First-principles data

At the GW (G0W0 from HSE06) level, Rb$_{2}$PH$_{2}$ (space group Cm, #8) (start: HSE06) shows a calculated E$_{gap}$ of 3.15 eV.
According to r²SCAN, NaNb$_{2}$O$_{4}$ (sodium niobium oxide) (space group Pmm2, #25) has a mean atomic volume of 12.7 Å³/atom.
At the r²SCAN level, CaYNiSi$_{2}$ (calcium yttrium nickel silicide) (space group C2/m, #12) shows a formation enthalpy of -0.73 eV per atom.
According to r2SCAN+rVV10, Eu$_{2}$FeP$_{2}$ (europium iron phosphide) (space group P$\bar{3}$m1, #164) (remark: the magnetic order is undecided) has a maximum local moment m$_{max}$ of 6.58 Bohr magnetons, a J$_{s}$ of 1.08 T, a magnitude of the spin polarization at the Fermi level of 94 % and an E(lowest non-FM order) − E(FM) of -84.7 meV per magnetic atom.
At the r2SCAN+D4 level, SbONCl$_{8}$ (space group P1, #1) shows a mean atomic volume of 27.5 Å³/atom. Experiment gives SbONCl8 (P21/c) a volume of 27.21 Å³/atom (diffraction).
At the GGA-PBEsol level, Th$_{2}$OsN$_{4}$ (thorium osmium nitride) (space group I4/mmm, #139) shows a formation enthalpy of -1.13 eV per atom.
At the r2SCAN+U level, Fe$_{2}$As$_{2}$O$_{7}$ (space group C2, #5) shows a formation enthalpy of -1.52 eV per atom.
According to r2SCAN+rVV10, Cs$_{4}$SnCl$_{6}$ (cesium tin chloride) (space group P4/mnc, #128) has a formation enthalpy of -2.02 eV per atom.
According to r2SCAN+rVV10, RbCoMn$_{3}$O$_{8}$ (rubidium cobalt manganese oxide) (space group Cm, #8) has a ρ of 5.41 g/cm³ and an E$_{coh}$ of 5.00 eV per atom.
At the r2SCAN+U level, Sr$_{7}$Co$_{2}$O$_{10}$ (strontium cobalt oxide) (space group Imm2, #44) shows a mean atomic volume of 15.3 Å³/atom.
At the r2SCAN+U level, NiVF$_{8}$ (nickel vanadium fluoride) (space group P2/c, #13) shows a formation enthalpy of -2.38 eV per atom.
According to r2SCAN+rVV10, CsMn$_{4}$As$_{3}$ (cesium manganese arsenide) (space group P$\bar{3}$m1, #164) has a magnetization M of 0.00 Bohr magnetons per atom.